Calculated properties

DFT-PBE gives Bi at the Te position in Cd4Te3Se in P-43m, cubic (16.7% Bi doping) a lattice constant a of 6.513 Å, a mean distance from the doped site to its 4 nearest neighbours of 2.868 Å and a change in volume per atom of 0.902 %.
Stillinger-Weber (force field) gives Zn4SSeTe2 in Pmm2, orthorhombic a bulk modulus of 81 GPa.
DFT-PBE gives the (100) surface plane of PtPdSi2 (platinum palladium silicide) in Pmn2_1, orthorhombic (5.3 Å thick layer) a surface energy of 1.34 J/m².
revPBE predicts that Ni2CuIn3 in Cmmm (remark: doubtful: the average over energy may be far from the value at the Fermi level itself, and can even change the other way) has a density of states within about 0.4 eV of the Fermi level of 0.469 states/eV per atom.
PET-OMAD-S (machine-learned potential) predicts that the (11-20) surface plane of CdPbSSe in R3m, rhombohedral (6.1 Å thick layer) has a surface energy of 0.36 J/m².
SevenNet-l3i5 (machine-learned potential) gives SiSe2 in Fdd2, orthorhombic a formation energy of -0.46 eV per atom. Measurements on SiSe2 (Ibam) find a formation enthalpy of -180 kJ/mol (298 K, thermochemical tables).
DFT-PBE predicts that intermetallic Hf4AgZnGa6 in C2/m, monoclinic (remark: doubtful: it includes the strain energy of another functional's geometry) has a formation energy of -0.32 eV per atom.
DFT-PBEsol gives In3Al2NAs4 in R3m, rhombohedral (remark: doubtful) an elastic constant C44 of 25.61 GPa, a Poisson's ratio (Hill average) of 0.304, a Vickers hardness (empirical estimate) of 4.683 GPa, a longitudinal speed of sound in a polycrystal of 4.665 km/s, a transverse speed of sound in a polycrystal of 2.474 km/s and an elastic Debye temperature of 288.1 K.
DFT-PBEsol predicts that the (10-10) surface plane of Hf2CH in R-3m, rhombohedral (5.7 Å thick layer) has a density of states within about 0.2 eV of the Fermi level of 0.556 states/eV per atom.
DFT-PBEsol predicts that GaInO3 in R-3 has an elastic constant C44 of 67.83 GPa, a Poisson's ratio (Hill average) of 0.326, a longitudinal speed of sound in a polycrystal of 6.462 km/s, a transverse speed of sound in a polycrystal of 3.286 km/s and an elastic Debye temperature of 490.5 K.
rVV10 gives Si substituting for Ga (site 4 of 4) in Ga4Te3S in P1 (1 in 16) (remark: doubtful) a substitution energy of 1.26 eV.
DFT-PBEsol predicts that the (110) surface plane of β-NiAl (6.1 Å thick layer) has a density of states within about 0.2 eV of the Fermi level of 0.532 states/eV per atom.
HSE03 predicts that Ce at the La position in LaAlO3 (lanthanum aluminum oxide) in Imma, orthorhombic (25% Ce doping) has a net spin moment of the cell of 1 μB and a largest spin moment on one atom of 0.977 μB.
DFT-PBEsol predicts that Na4Cu2Ti2S7Cl in Pmm2 (middle pair) (remark: doubtful: the cells may differ in a second way, such as a distortion that only some of them made, so their differences needn't come from the stated change) has an interaction energy of the pair (negative for attraction) of 0.055 eV.
HSE03 predicts that the (0001) surface plane of YbMg2Sb2 (ytterbium magnesium antimonide) in P-3m1, trigonal (22.2 Å thick layer) (remark: 4f levels left out) has a theoretical band gap of 1.40 eV.
PBE0@PBE predicts that GeSi2O6 in C2, monoclinic has a theoretical widest gap near the Fermi level of 7.468 eV and a theoretical gap between filled and empty levels of 7.468 eV.
PBE0@PBE gives the (110) surface plane of CdTe (cadmium telluride) (9.4 Å thick layer) a theoretical smallest direct gap of 2.721 eV. In the lab, bulk CdTe (F-43m) shows a band gap of 1.5 eV (bulk).
DFT-PBEsol gives the (11-20) surface plane of In4GaP2As3 in R3m, rhombohedral (6.3 Å thick layer) a surface energy of 0.60 J/m².
LAK gives SnSi2Ge3 in Pmn2_1, orthorhombic a hole mass (harmonic mean over directions) of 0.218 m_e.
PET-MAD-S 1.6+D3(BJ) (machine-learned potential) predicts that a 2D sheet of WMoSe4 (tungsten molybdenum selenide) in Pmmn, orthorhombic (1-layer) has a cleavage energy of 0.45 J/m².
DFT-PBEsol predicts that a 2D sheet of Sc2Se2Te has an ionization potential of 5.61 eV.
DFT-PBE predicts that Sb4SeTe5 in Cm, monoclinic (remark: without LO-TO splitting) has a highest zone-center phonon frequency of 170 cm⁻¹.
PET-MAD-S 1.6 (machine-learned potential) predicts that a neutral Ga monovacancy in 2H-CuGaO2 (32-atom supercell, referenced to the pure elements) has a formation energy of 7.63 eV.
DFT-r2SCAN gives the (100) surface plane of tetragonal ZrO2 (5.4 Å thick layer) a surface energy of 1.87 J/m². As measured, ZrO2 (tetragonal, P42/nmc) has a mean surface energy of 0.9 J/m² (nanostructure, surface enthalpy, nanocrystalline samples, area from XRD crystallite size, oxide melt solution calorimetry).